Formula; Symmetry; System; Theory; Remark; Result; observed
monoclinic niobium tungsten titanium carbide (NbW3Ti2C6); C2/m, No. 12; -; DFT-PBEsol; without LO-TO splitting; highest optical phonon frequency at Γ 709 cm^-1; -
monoclinic potassium manganese sulfide (KMnS2); C2/c, No. 15; (001) face, 4.9 Å thin film; DFT-PBE; -; ionization potential 3.86 eV; -
hexagonal praseodymium ruthenium carbide (PrRu3C2); P6/mmm, No. 191; -; DFT-PBE; -; "cell parameter a 5.529 angstrom; c 2.881 angstrom; theoretical density 10.19 g/cc; avg. NN distance rNN 2.272 angstrom; mean separation ⟨d⟩ between praseodymium and its 20 closest neighbors 3.116 angstrom"; -
rhombohedral Zr4C3N; R-3m, No. 166; (11-20) face, 6.6 Å thin film; DFT (LDA); -; work function 3.43 eV; -
antifluorite Li2Se; -; (111) face, 10.3 Å thin film; PBE+D3; -; calculated minimum vertical band gap 3.230 eV; -
NaAlTe2; Amm2; I substituting for Te (4-fold site), 1 in 18; PBE+D3(BJ); -; substitution energy E_sub -0.24 eV; -
cubic Al4PN3; P-43m, No. 215; -; DFT-PBEsol; -; bulk modulus 156 GPa; -
zinc-blende CdS; -; (110) face, 12.6 Å thin film; vdW-DF-cx; doubtful: it includes the strain energy of another functional's geometry; surface energy per unit area 0.51 J m⁻²; -
LiBO2; P21/c; neutral O vacancy (3-fold site), 32-atom cell, from the pure elements; DFT-r2SCAN; -; formation enthalpy 6.30 eV; -
trigonal AlGa2SbAs2; P3m1, No. 156; -; r2SCAN+D3(BJ); doubtful: it includes the strain energy of another functional's geometry; energy relative to the composition-weighted average of Ga3SbAs2 and Al3SbAs2 in their P3m1 forms -5.399 meV per atom; -
Bi2InSbTe6; Cm; -; PBE+D3(BJ); -; "cell parameter a 20.15 angstrom; b-axis length 4.329 angstrom; c 7.445 angstrom; theoretical density 7.324 g/cc; avg. NN distance rNN 3.028 angstrom; lattice angle β of the conventional cell 97.53 deg"; -
monoclinic ordered Zr0.25Ti0.75O2; P2, No. 3; neutral Ti interstitial (Ti_i), 24-atom host supercell; DFT-r2SCAN; -; "net magnetic moment of the simulation cell (spin only) 2 Bohr magnetons; largest local magnetic moment (spin contribution) 0.611 Bohr magnetons"; -
Al2B3N5; R3m; neutral Al vacancy (site 2 of 2), 40-atom cell; DFT-PBEsol; -; "mean outward relaxation of the nearest neighbours around the defect 0.065 angstrom; maximum host-atom displacement 0.084 angstrom"; -
GeBi2Se2Te2; R3m; neutral Bi vacancy (site 1 of 2), 28-atom cell; rev-vdW-DF2; doubtful; "net magnetic moment of the simulation cell (spin only) 0.160 Bohr magnetons; largest local magnetic moment (spin contribution) 0.022 Bohr magnetons"; -
trigonal ordered Mg0.5Zn0.5O; P3m1, No. 156; +2% biaxial strain in the (0001) plane; DFT-PBEsol; -; "cell parameter a 3.333 angstrom; c 4.984 angstrom"; -
In3Al2GaSe4Te2; -; nanosheet; DFT-r2SCAN; -; electron affinity (EA) 3.95 eV; -
monoclinic W2MoS5Te; Cm, No. 8; neutral S interstitial (S_i), pure-element reservoirs, 27-atom supercell; PBE+D3(BJ); -; formation enthalpy 2.71 eV; -
zinc-blende ZnSe; F-43m, No. 216; (110) face, 8.0 Å thin film; BLYP+D3(BJ); -; electron affinity (EA) 3.54 eV; electron affinity 4.12 eV ((110) face, photoemission ionisation energy minus band gap)
hexagonal Li-Bi compound Li3Bi; P63/mmc, No. 194; (0001) face, 16.9 Å thin film; DFT-PBE; -; electron affinity (EA) 2.41 eV; -
NaLiO4; P2/m; -; DFT-PBEsol; -; V/N 10.8 Å3/atom; -
BiSbS2I2; Pmn21; sheet, 1 layer; PBE+D4; -; electron band mass 0.27 m0; -
monoclinic MoReS3Se; Pm, No. 6; -; r2SCAN+D3(BJ); -; D(E) averaged from about 0.2 eV below to about 0.2 eV above EF 0.496 states/eV per atom; -
C; -; substitutional N dopant (N_C) in a sheet, 1 out of 32; r2SCAN+rVV10; doubtful: the moment doesn't fit the electron count, so bands are partly filled on this k-mesh; "net magnetic moment of the simulation cell (spin only) 0.556 Bohr magnetons; largest local magnetic moment (spin contribution) 0.071 Bohr magnetons"; -
hexagonal lanthanum thorium ruthenium boride (LaThRu6B4); P6/mmm, No. 191; -; WC; -; D(E) averaged from about 0.4 eV below to about 0.4 eV above EF 0.705 states/eV per atom; -
triclinic ordered Si0.5Ge0.5; P1, No. 1; neutral Ge interstitial (Ge_i), 32-atom host supercell; DFT-PBEsol; -; maximum host-atom displacement 0.213 angstrom; -
ZrTiSi4; Amm2; (010) surface, 7.2 Å film; DFT-PBE; doubtful: it includes the strain energy of another functional's geometry; surface energy per unit area 1.88 J m⁻²; -
monoclinic ordered SnS1.5Se0.5; Cm, No. 8; nanosheet, 1-layer; DFT (LDA); -; calculated minimum vertical band gap 1.070 eV; -
AlTaO4; C2/m; (110) surface, 10.9 Å film; DFT-PBE; -; "avg. NN distance rNN 1.860 angstrom; film thickness (nucleus to nucleus) 9.906 angstrom; minimum interatomic distance 1.812 angstrom"; -
orthorhombic W-Mo compound WMo2; Fmmm, No. 69; (001) face, 6.7 Å thin film; DFT-PBEsol; -; surface energy per unit area 3.23 J m⁻²; -
orthorhombic ordered AlSe0.5S0.5; Pmn21, No. 31; (100) face, 3.7 Å thin film; HSE06@PBE; -; ionization potential 6.13 eV; -
tetragonal potassium nickel selenide (KNi2Se2); I4/mmm, No. 139; (101) face, 11.1 Å thin film; DFT-r2SCAN; -; calculated VBM–CBM gap 0.00 eV; bulk KNi2Se2 (I4/mmm): band gap 0 eV (metallic, no gap)
trigonal cesium indium iodide (CsInI2); P-3m1, No. 164; (10-10) face, 17.9 Å thin film; DFT-r2SCAN; -; electron affinity (EA) 2.55 eV; -